Benchmark for C2H4CdN8O2 (P-1)

Volume: expt.: 10.34 Å³/atom (153 K, diffraction) | calculated: r2SCAN+rVV10 10.01 Å³/atom